[r2SCAN+rVV10] HgSiN₂ in I-42d, #122, at a pressure of 2.5 GPa: computed E_gap = 0.9 eV
[HSE06@PBE] SiSn in R-3m, #166, +1% equibiaxial strain in (11-20) (remark: doubtful: the step to a band edge, which was taken from another method's bands, may not hold here): computed E_gap = 0.7 eV
[LAK] NiCo₂RuSi₈ in C2/m, #12: computed E_gap = 0.0 eV
[optB88-vdW] AuCo₃ in Pm-3m, #221, uniaxial strain ∥ [111]: +1.5%: computed E_gap = 0.0 eV
[rev-vdW-DF2] SnTiMoTe6 in Cm, +1% biaxial strain in the (001) plane, other dimensions held: computed E_gap = 0.0 eV
[DFT (PBEsol)] In₂Cs₂Br₃F₃ in R3m, #160, +3.6% equibiaxial strain in (0001): computed E_gap = 2.5 eV
[DFT (PBE)] zinc-blende SiGe, +1.5% biaxial (001) strain at constant perpendicular cell length: computed E_gap = 0.5 eV [measured: Si0.5Ge0.5 (alloy, amorphous): optical gap 1.43 eV (film, hydrogenated a-Si,Ge:H, about 50 at.% Ge, magnetron sputtered, Tauc plot)]
[r2SCANh] TiHfPb₂O₆ in Pmm2, #25, -1.6% equibiaxial strain in (001) (remark: doubtful: the step to a band edge, which was taken from another method's bands, may not hold here): computed E_gap = 3.5 eV
[HSE06 hybrid DFT] PaOBr₃ in C2/m, #12, [100], [010] shear strain component = +1.2%: computed E_gap = 3.1 eV
[SCAN] delta′-NbN in P6₃/mmc, #194, -2% equibiaxial strain in (10-10): computed E_gap = 0.0 eV [measured: unstrained NbN (δ, cubic, Fm-3m): band gap 0 eV (a metal, no gap)]
[r2SCAN meta-GGA] HfTiCN in P4/mmm, #123: computed E_gap = 0.0 eV
[DFT (PBE)] SnSi₃ in P-4m2, #115, +3% equibiaxial strain in (001): computed E_gap = 0.4 eV
[DFT-LDA] Al₂GaBN₄ in Pmm2, #25, at a pressure of 4 GPa: computed E_gap = 1.8 eV
[HSE06@PBE] InF3 in R-3c: computed E_gap = 6.1 eV [measured: band gap 8.2 eV]
[DFT (PBE)] RbOH in P2₁/m, #11, -0.8% equibiaxial strain in (001): computed E_gap = 3.0 eV
[r2SCAN meta-GGA] AlBN₂ in R3m, #160, -2% equibiaxial strain in (0001): computed E_gap = 3.6 eV
[HSEsol] PbScPBr₂ in P-6m2, #187, at a pressure of 1.5 GPa: computed E_gap = 1.4 eV
[GFN1-xTB (tight binding)] Ge5SiC2 in R3m, +1% biaxial strain in the (0001) plane: computed E_gap = 0.0 eV
[HSE06@PBE] CdMgS₂ in R3m, #160: computed E_gap = 2.9 eV
[LAK] TiZrN₂ in R-3m, #166, +2% biaxial (0001) strain at constant perpendicular cell length: computed E_gap = 0.0 eV
[DFT (PBE)] Mo₅W₂N₇ in P-6m2, #187, -2.25% equibiaxial strain in (0001): computed E_gap = 0.0 eV
[WC] FeSi in P213, on the lattice of OsSi: computed E_gap = 0.0 eV [measured: unstrained FeSi (cubic B20, P213): band gap 0.07 eV (single crystal, infrared reflectivity)]
[HSE06+D3(BJ)] ZnCdSeTe in P3m1, #156, uniaxial strain ∥ [1-100]: -1.5%: computed E_gap = 1.5 eV
[HSE06@PBE] Sn₃S₂Se₄ in R3, #146, at a pressure of 1.5 GPa: computed E_gap = 1.0 eV
[HSEsol] CoVSi in F-43m, #216: computed E_gap = 1.5 eV
[DFT (PBE)] cubic ZrBaO₃ in Pm-3m, #221: computed E_gap = 3.2 eV [measured: optical gap 4.76 eV (assuming an indirect gap, at an unstated temperature, from a Tauc plot of transmission, on a single crystal)]
[PBE0@PBE] AlInLi₂Se₄ in I-4, #82: computed E_gap = 3.8 eV
[AM05] ZrAg₂BaTe₄ in Cmm2, #35, uniaxial strain ∥ [010]: -0.5%: computed E_gap = 1.3 eV
[GW (G0W0@LDA)] MgNaAs in P4/nmm, #129, at a pressure of 0.5 GPa: computed E_gap = 1.7 eV
[DFT (PBEsol)] MnVBe in Ama2, #40, +1.5% equibiaxial strain in (001): computed E_gap = 0.0 eV
[r2SCAN meta-GGA] In₄NP₂As in Amm2, #38, at a pressure of 8 GPa: computed E_gap = 0.0 eV
[DFT (PBEsol)] antifluorite Na2Se in Fm-3m, -1% biaxial strain in the (110) plane: computed E_gap = 2.0 eV